DFT results

[r²SCAN+rVV10] C₁₅H₁₂BrFN₂O₄ in P1: average electron effective mass = 8.50 m_0
[r²SCAN+U] Li₂Fe₃SbO₈ in P6₃mc: average electron effective mass = 3.90 m_0
[r²SCAN+U] Mg₂Cr₃O₈ (magnesium chromium oxide) in P-1: average electron effective mass = 4.40 m_0
[r²SCAN+rVV10] Cs2MnAlS4 in Fddd: average electron effective mass = 4.20 m_0
[r²SCAN+U] SrMoF₆ (strontium molybdenum fluoride) in R-3: average electron effective mass = 33.00 m_0
[r²SCAN+rVV10] Cs₂KAmCl₆ (cesium potassium americium chloride) in Fm-3m: average electron effective mass = 18.00 m_0
[r²SCAN+rVV10] CdIn₂SnBr₆ (cadmium indium tin bromide) in P4mm: average electron effective mass = 0.32 m_0
[r2SCAN meta-GGA] Na₆NpO₆ (sodium neptunium oxide) in R-3: average electron effective mass = 12.00 m_0
[r²SCAN+rVV10] RbBiTe₂ (rubidium bismuth telluride) in R-3m: average electron effective mass = 0.19 m_0
[r2SCAN meta-GGA] LiSr₃SbO₆ in R-3c: average electron effective mass = 0.43 m_0
[r²SCAN+rVV10] CdAt₂ in P-3m1: average electron effective mass = 0.14 m_0
[r2SCAN meta-GGA] BiAlTeO₆ in P312: average electron effective mass = 0.70 m_0
[r²SCAN+rVV10] Cs₂LiAlP₂ (cesium lithium aluminum phosphide) in Ibam: average electron effective mass = 0.72 m_0
[r2SCAN meta-GGA] SrLa₂IrO₆ (strontium lanthanum iridium oxide) in P2₁/c: average electron effective mass = 12.00 m_0
[r2SCAN meta-GGA] LuCuO₂ (lutetium copper oxide) in R-3m: average electron effective mass = 0.71 m_0
[r2SCAN meta-GGA] SrPdPt2O6 in Cmmm: average electron effective mass = 2.40 m_0
[r²SCAN+U] MnVP₂O₇ in C2: average electron effective mass = 0.50 m_0
[r2SCAN meta-GGA] BaCa₂MoO₆ (barium calcium molybdenum oxide) in R-3: average electron effective mass = 1.60 m_0
[r²SCAN+rVV10] Rb₃Ho₂TmTe₆ (rubidium holmium thulium telluride) in C2/m: average electron effective mass = 0.47 m_0
[r²SCAN+rVV10] CaAsSe₃ in P2₁/c: average electron effective mass = 1.70 m_0
[r²SCAN+rVV10] C₁₂H₁₈BaN₈O₁₀ in C2: average electron effective mass = 7.70 m_0
[r2SCAN meta-GGA] ZnS (zinc sulfide) in P3m1: average electron effective mass = 0.20 m_0; vs expt.: ZnS (F-43m): electron mass 0.2 m_e (infrared cyclotron resonance in pulsed fields)
[r2SCAN meta-GGA] Sr4GeN4 in P21/c: average electron effective mass = 0.34 m_0
[r2SCAN meta-GGA] LaTeO₄F in C2/m: average electron effective mass = 1.00 m_0